Computed values

crystal  space group  system  theory  remark  result  measured
InGa2As3  Imm2  -  PET-OMAD-S (machine-learned potential)  -  cell volume per atom 24 Å³/atom  -
Sr6GeO8  Fm-3m  -  r²SCAN+D3(BJ)-ATM  -  hole effective mass (harmonic mean over directions) 1.333 m_0  -
Ga2Te3  I41md  (001) in-plane biaxial strain of +1.5%  DFT (PBEsol)  doubtful  mean clamped-ion dielectric constant 8.134; static refractive index n(0) averaged over directions 2.852  -
NaSr2LiCl6  R3  -  TPSS  -  calculated electronic band gap 5.9 eV  -
Cu2In2SeSTe2  C2  -  r2SCAN meta-GGA  -  avg. NN distance at the In site (4 neighbors) 2.694 Å  -
YAgSe2  P-421m  -  PET-MAD-S 1.6 (machine-learned potential)  -  cell volume per atom 25 Å³/atom  -
CdHgO2  I-42d  -  HSE06 hybrid DFT  -  cell volume per atom 17 Å³/atom  CdHgO2 (C2/m): volume 15.04 Å³/atom (diffraction)
Pt2SeS  Fmmm  uniaxial strain ε = -1.5% along [100]  rev-vdW-DF2  without LO-TO splitting  ω_max(Γ) 385 cm-1  -
Pb2GeSn  Pmm2  under 4.5 GPa pressure  DFT-LDA  -  DOS within ~0.2 eV of EF 0.135 states/eV per atom  -
Ag6CuNiIn4  Cm  -  BLYP  doubtful: it includes the strain energy of another functional's geometry  formation enthalpy 0.2 eV atom⁻¹  -
HfWS2Te2  P3m1  -  TM  -  DOS within ~0.2 eV of EF 0.382 states/eV per atom  -
RuNO2F6  Cmmm  under 4.5 GPa pressure  r²SCAN+D3(BJ)  without LO-TO splitting  ω_max(Γ) 2461 cm-1  -
HgZnTe2  P3m1  -  HSE06 hybrid DFT  -  formation enthalpy -0.4 eV atom⁻¹  -
SrAg2SiS4  I222  -  HSE06 hybrid DFT  -  electron band mass 0.26 m_0  -
TlScF6  R-3  under 5 GPa pressure  HSE06+BSE  -  binding energy of the lowest Q = 0 exciton 1.509 eV; lowest bright exciton energy 4.947 eV; refractive index at 589 nm including excitonic effects 1.714  -
HfTi2NbN4  Pmm2  -  r2SCAN meta-GGA  -  electron-phonon resistivity at 300 K 45 uOhm cm  -